Computed values

compound & space group & system & functional & remark & result & measured \\
\hline
orthorhombic Si2WZr & #47 & at 9 GPa & PBEsol & - & average DOS within approximately ±0.2 eV of the Fermi level 0.548 states/eV per atom; mean Fermi speed 5.491 10⁵ m/s & - \\
rhombohedral Al3B2N3Sb2 & #160 & at 4 GPa & PET-MAD-S 1.6 (machine-learned potential) & - & cell volume per atom 13.4 A^3/atom & - \\
monoclinic In2N4ScY & #8 & - & MACE-MPA-0 (machine-learned potential) & - & cell volume per atom 13.1 A^3/atom & - \\
CdHgSTe & P3m1 & -1% biaxial strain in the (0001) plane & PBEsol & - & lattice constant a 4.330 Å; length of lattice vector c 7.230 Å; ρ_calc 6.687 g/cm³; average nearest-neighbor distance 2.598 Å; minimum first-shell distance around S 2.512 Å; distance from sulfur to the furthest atom in its first coordination sphere 2.612 Å & - \\
WS2 & - & sheet, +1.5% uniaxial strain along a shortest lattice vector & PBE & - & work function φ 5.70 eV & - \\
orthorhombic germanium(II) fluoride & #19 & - & HSE06@PBE & - & computed min. direct gap 5.496 eV & - \\
rhombohedral diindium trioxide & #148 & - & PBE & - & computed min. direct gap 1.251 eV & In2O3 (cubic, Ia-3): band gap 2.8 eV \\
cubic GdHgMgPt & #216 & cell parameters taken from GdPtHgCd & r2SCAN & - & magnetization M 1.83 Bohr magnetons per atom & - \\
beta-tridymite silicon(IV) oxide & - & under uniaxial strain of +2.4% in the [11-20] direction, other dimensions fixed & PBEsol & - & me* 0.56 mₑ & SiO2 (amorphous): electron mass 0.5 m_e (film, tunnelling effective mass, thermally grown thin oxide, Fowler-Nordheim tunnelling) \\
T-phase silver metaniobate & - & (001) plane strained biaxially by +1% & PBEsol & - & cell volume per atom 12.1 A^3/atom & unstrained AgNbO3 (Pbcm): volume 12.15 Å³/atom (292 K, diffraction) \\
cubic Co3Fe4Ni & #229 & - & PBEsol & - & enthalpy of formation 0.01 eV atom⁻¹ & - \\
orthorhombic Al3AsIn3P3Sb2 & #25 & - & PET-MAD-S 1.6 (machine-learned potential) & - & cell volume per atom 26.0 A^3/atom & - \\
YScB2O6 & R-3 & +3% biaxial strain in the (0001) plane, other dimensions held & PET-OMat-S (machine-learned potential) & - & E(ε) − E(0) 23.20 meV per atom; average in-plane stress (σxx + σyy)/2 (tensile > 0) 10.40 GPa & - \\
monoclinic MoS8SnTi2 & #12 & +3.6% [010]/[100] shear strain & PET-MAD-S 1.6 (machine-learned potential) & - & E(ε) − E(0) 2.988 meV per atom; shear stress component 1.276 GPa & - \\
rhombohedral Al7As5P2 & #160 & - & GFN1-xTB (tight binding) & - & bulk modulus 68 GPa & - \\
NaFeSn2O6 & C2/c & spins ferromagnetic & PBE & - & highest spin moment of any atom 4.173 Bohr magnetons & - \\
tetragonal KO6Sn2Y & #121 & - & HSE06@PBE & - & computed min. direct gap 3.487 eV & - \\
monoclinic CrF5Mg & #15 & - & r2SCAN & - & highest spin moment of any atom 2.860 Bohr magnetons & - \\
monoclinic C5Ge3Si8 & #8 & +2.4% [001] uniaxial strain & GFN1-xTB (tight binding) & - & average DOS within approximately ±0.4 eV of the Fermi level 0.085 states/eV per atom & - \\
tetragonal Ga4NP2Sb & #115 & - & PBE & - & enthalpy of formation -0.13 eV atom⁻¹ & - \\
monoclinic ordered Ge0.5Si2.5N4 & #6 & - & PET-OMat-S+D3(BJ) (machine-learned potential) & - & cell volume per atom 10.8 A^3/atom & - \\
AuCu3-type In3Sc & #221 & - & PBEsol & - & cell volume per atom 22.1 A^3/atom & volume 22.18 Å³/atom (diffraction) \\
orthorhombic GeSi3Sn2 & #44 & (001) plane strained biaxially by +1% & GFN1-xTB (tight binding) & - & E(ε) − E(0) 1.319 meV per atom; average in-plane stress (σxx + σyy)/2 (tensile > 0) 0.823 GPa & - \\
Ba2CaHf3O9 & Amm2 & - & PBE & - & lattice constant a 4.163 Å; b-axis lattice constant 5.897 Å; length of lattice vector c 17.75 Å; ρ_calc 7.575 g/cm³; average nearest-neighbor distance 2.202 Å; minimum first-shell distance around Ba 2.878 Å & - \\
hexagonal aluminium nitride & #194 & starting prototype: NiAs & PBE+D3(BJ) & - & one-third of the trace of the high-frequency dielectric tensor 5.279 & AlN (P63mc): electronic permittivity 4.6 \\
cubic Au3Sb4Y3 & #220 & (001) plane strained biaxially by +1.2% & r2SCAN & - & harmonic average of the effective mass of holes over crystal directions 0.791 mₑ; E(ε) − E(0) 3.221 meV per atom; average in-plane stress (σxx + σyy)/2 (tensile > 0) 1.752 GPa & - \\
tetragonal NbO8Sc2Ta & #82 & (001) plane strained biaxially by -2% & PBEsol & - & me* 2.91 mₑ & - \\
orthorhombic CoNiPt2 & #65 & - & PET-OMat-S (machine-learned potential) & - & enthalpy of formation -0.09 eV atom⁻¹ & - \\
GeBiSbTe4 & - & sheet, -1.5% uniaxial strain along a shortest lattice vector & HSE06@PBE & doubtful & IP 4.60 eV & - \\
orthorhombic In3Pb & #65 & - & PBEsol & - & ρ_calc 8.550 g/cm³; average nearest-neighbor distance 3.268 Å; lattice constant a 4.614 Å; b-axis lattice constant 4.926 Å; length of lattice vector c 9.426 Å; mean distance d_avg of the 12 nearest atoms from the Pb site 3.401 Å & - \\
tetragonal Cl2InLi & #123 & - & PBEsol & - & ρ_calc 3.759 g/cm³; average nearest-neighbor distance 2.954 Å; lattice constant a 3.399 Å; length of lattice vector c 7.367 Å; mean distance d_avg of the 8 nearest atoms from the In site 3.197 Å & - \\
Ca3Mn2O7 & Cmc21 & +1.5% uniaxial strain along [001] & PET-OMat-S (machine-learned potential) & - & cell volume per atom 11.7 A^3/atom & unstrained Ca3Mn2O7 (Cmc21): volume 11.10 Å³/atom (298 K, diffraction) \\